Cs3SbO4 (space group P2_1/m, monoclinic) by DFT-r2SCAN -> volume 25.4 Å3/atom
CsCl-type AgCd by DFT-r2SCAN -> ΔEf -0.07 eV per atom; vs expt.: formation enthalpy = -18 kJ/mol, or -0.093 eV/atom
⅔ Cl + ⅓ As on Ge(111) at +0.7% strain by VASP (PBE) -> ΔE of the grafting reaction -0.351 eV per site
Pd3PaSe4 (space group P4_2/mmc, tetragonal), (100)-oriented surface by r2SCAN+rVV10 -> specific surface energy 0.65 J/m^2
PbZrSi2O8 (space group Pmma, orthorhombic) by r2SCAN+rVV10 -> D_calc 5.97 g/cm³, E_hull (compound itself excluded from the hull) 54 meV/atom, cohesive energy 6.17 eV per atom
Ca2RuH6 (space group Fm-3m, cubic) by r2SCAN+rVV10 -> ΔEf -0.72 eV per atom
dysprosium vanadate (space group I4_1/amd, tetragonal) by DFT-r2SCAN -> weighted surface energy of the Wulff shape 0.81 J/m^2, Wulff area fraction of the main facet family 65 %, Wulff shape flatness 1, elongation of the Wulff shape 1.74, degree of sphericity of the equilibrium crystal habit 0.84, E_f of a 5 nm nanoparticle -3.221 eV per atom
LiTm2AsS2 (space group P-3m1, trigonal) by DFT-r2SCAN -> weighted surface energy of the Wulff shape 0.53 J/m^2, Wulff area fraction of the main facet family 52 %, Wulff shape flatness 1.94, elongation of the Wulff shape 1, degree of sphericity of the equilibrium crystal habit 0.80, E_f of a 5 nm nanoparticle -1.900 eV per atom
TbNi3CuSn (space group R3m, rhombohedral) by DFT-r2SCAN -> D_calc 9.81 g/cm³, E_hull (compound itself excluded from the hull) 49 meV/atom, electronic DOS g(EF) 0.66 per eV per atom
ordered K0.5Na0.5Po (space group P6_3/mmc, hexagonal) by r2SCAN+rVV10 -> net magnetic moment μ 0.00 Bohr magnetons per atom
ThNiBeC (space group P4/nmm), (110) surface by RPBE -> energy of carbon adsorption with the revised Perdew–Burke–Ernzerhof (RPBE) functional 1.77 eV
B2 LuMg (space group Pm-3m, cubic) by DFT-r2SCAN -> ΔEf -0.04 eV per atom
LaRu3C (space group Pm-3m, cubic) by DFT-r2SCAN -> net magnetic moment μ 0.00 Bohr magnetons per atom
cesium hexafluoronickelate(IV) (space group Fm-3m, cubic) by r2SCAN+U -> calculated Eg^dir 3.07 eV
SiO2: α-quartz with 2 C, 1 O and 2 H added, structure 61fada by our DFT code (PBEsol) -> energy difference ΔE with respect to the starting configuration -8.25 eV
AcCl3 (space group P63/m), face: (0 0 1) by DFT-r2SCAN -> weighted surface energy of the Wulff shape 0.25 J/m^2, Wulff shape flatness 1, elongation of the Wulff shape 1.57, degree of sphericity of the equilibrium crystal habit 0.90, E_f of a 5 nm nanoparticle -2.830 eV per atom, proportion of the equilibrium crystal habit covered by {0001} faces 0.0 %
Pt5Ga (space group P6_3/mcm, hexagonal) by DFT-r2SCAN -> ΔEf -0.24 eV per atom
Si-doped (10^19.38 cm⁻³) GaSb alloyed with 35% AlSb and grown at 700 °C with an anion share of 0 by VASP (PBEsol with hybrid band edges) -> log10 of the free hole concentration p in cm⁻³ 19.37, log10 concentration at the solubility limit (at./cm³) 19.58, supersaturation in energy terms -0.0783 eV
H|Ge1Si1Ge3|H at −2.5% strain with 15×10¹² electrons per cm² by VASP (PBE, rigid bands) -> bandgap Stark shift -106 meV
BaSrLaCu2O6 (space group I4mm, tetragonal), spin-unpolarized by DFT-r2SCAN -> D_calc 6.38 g/cm³, cohesive energy 5.17 eV per atom, electronic DOS g(EF) 0.326 per eV per atom
ThAu3N (space group P4/nmm, tetragonal) by DFT-r2SCAN -> ΔEf -0.84 eV per atom
CdCl2-type magnesium dichloride by DFT-r2SCAN -> calculated band-gap energy 6.47 eV; vs expt.: band gap = 9.2 eV
indium(I) iodide (space group Fm-3m, cubic) by DD-r2SCANH with spin-orbit coupling -> calculated band-gap energy 1.98 eV
rock-salt vanadium monocarbide by r2SCAN+rVV10 -> ΔEf -0.56 eV per atom; vs expt.: formation enthalpy = -105.1 kJ/mol (B1, 298 K)